Simulation summary

| Crystal | Space group | Case | Method | Remark | Volume per atom [A^3/atom] | experiment |
|---|---|---|---|---|---|---|
| NbAuAl | I4mm, tetragonal | - | DFT (r2SCAN) | - | 16.6 | - |
| Mg3Cd2O5 | Immm | - | PET-OMAD-S (machine-learned potential) | - | 10.9 | - |
| WC-type NbN | - | - | mBEEF | - | 10.7 | volume = 10.44 Å³/atom (diffraction) |
| Nb6IrPt | Pm-3, cubic | - | hybrid DFT (HSE06) | - | 17.0 | - |
| Mg4Cd2TeSe5 | P1 | +2% uniaxial strain along [001] | DFT (PBEsol) | - | 28.0 | - |
| Si2GeSn | P3m1, trigonal | - | PET-OMat-S (machine-learned potential) | - | 24.7 | - |
| FeIr4 | I4/m, tetragonal | - | PET-OMat-S (machine-learned potential) | not the ground state | 13.8 | - |
| Pt5S3Se5Te2 | P3m1 | -1% biaxial strain in the (0001) plane | rVV10 | - | 21.9 | - |